revPBE predicts that a (001) slab of Hf2NbN3 in Immm, #71 (slab thickness = 19.0 Å) has a theoretical bandgap energy of 0.0 eV. PBEsol predicts that a (110)-oriented slab of Si2N2O (~9 Å thick) has a theoretical bandgap energy of 3.6 eV. HSE06@PBE predicts that the (010) surface of HfSnO4 in Cmmm (13.6 Å film) has a theoretical bandgap energy of 3.7 eV. In experiments on WS2 (P63/mmc), the band gap is 2.56 eV (film, 1 layer, UPS and inverse photoemission). LDA gives a 2D form of WS2 in P63/mmc, #194 (2L) a theoretical bandgap energy of 1.3 eV. r2SCAN+D3(BJ) predicts that a 2D form of SrSbSe2F in P4/nmm, #129 (2L) has a theoretical bandgap energy of 0.0 eV. HSEsol predicts that a (11-20) slab of PbSnSSe in R3m, #160 (slab thickness = 6.3 Å) has a theoretical bandgap energy of 0.6 eV. PBEsol predicts that the (110) surface of PbGe in F-43m (9.1 Å film) has a theoretical bandgap energy of 0.0 eV. PBEsol predicts that a (11-20) slab of AgCu in R-3m, #166 (slab thickness = 5.5 Å) has a theoretical bandgap energy of 0.0 eV. HSE06 predicts that a 2D form of WMoO6 in Amm2, #38 (2L) (remark: doubtful: so small a gap may close between the k-points) has a theoretical bandgap energy of 0.1 eV. HSE06 predicts that a 2D form of HfSnS4 in C2/m, #12 (2L) (remark: doubtful: the k-points may have missed a band edge, or a crossing of bands) has a theoretical bandgap energy of 1.1 eV. LDA predicts that Nb2GaC in P63/mmc, #194 has a theoretical bandgap energy of 0.0 eV. AM05 gives a (11-20) slab of In2Ga2AlAs5 in R3m, #160 (slab thickness = 8.3 Å) a theoretical bandgap energy of 1.2 eV. LDA gives a (11-20) slab of NbSiC2 in R3m, #160 (slab thickness = 9.6 Å) a theoretical bandgap energy of 0.0 eV. In the lab, bulk LiNiO2 (R-3m) shows a band gap of 0.4 eV (powder). PBEsol predicts that the (100) surface of LiNiO2 in C2/m (9.5 Å film) (remark: doubtful: the gap is so narrow that the bands may be crossed or inverted) has a theoretical bandgap energy of 0.0 eV. Experimentally, ZnSe (F-43m) has a band gap of 2.8 eV (cubic). PBE0@PBE gives ZnSe a theoretical bandgap energy of 3.1 eV. In experiments on bulk HgSe (F-43m), the band gap is 0.0 eV (zero-gap material). rSCAN predicts that a (110) slab of tiemannite (HgSe) (slab thickness = 8.7 Å) has a theoretical bandgap energy of 0.9 eV. HSE06 predicts that a (110) film of TiSnS4 (about 8 Å thick (on the ordered crystal's own axes)) has a theoretical bandgap energy of 1.4 eV. Experiment gives GaN (F-43m) a band gap of 3.28 eV (zinc blende, direct). GW (G0W0@PBE) predicts that zincblende GaN in F-43m, #216 has a theoretical bandgap energy of 2.5 eV. Experimentally, Si0.5Ge0.5 (alloy, amorphous) has an optical gap of 1.45 eV (film, hydrogenated a-Si,Ge:H, about 50 at.% Ge, glow discharge, Tauc plot). RPBE predicts that zinc-blende SiGe in F-43m has a theoretical bandgap energy of 0.7 eV. In experiments on bulk Gd2O3 (Ia-3), the band gap is 5.3 eV (approximate). HSE06 gives the (0001) surface of hexagonal Gd2O3 in P-3m1 (17.5 Å film) a theoretical bandgap energy of 5.3 eV. In the lab, AlIn3P4 (alloy, P63mc) shows a band gap of 2.05 eV (nanostructure, 300 K, cathodoluminescence). WC predicts that AlIn3P4 in P-43m, #215 has a theoretical bandgap energy of 1.1 eV. PBEsol predicts that Ti2N2S in Cmc21, #36 has a theoretical bandgap energy of 1.3 eV. PBE predicts that a (10-10)-oriented slab of MoC (~8 Å thick) has a theoretical bandgap energy of 0.0 eV. WC predicts that vacancy-ordered double perovskite Rb2SnBr6 has a theoretical bandgap energy of 1.2 eV.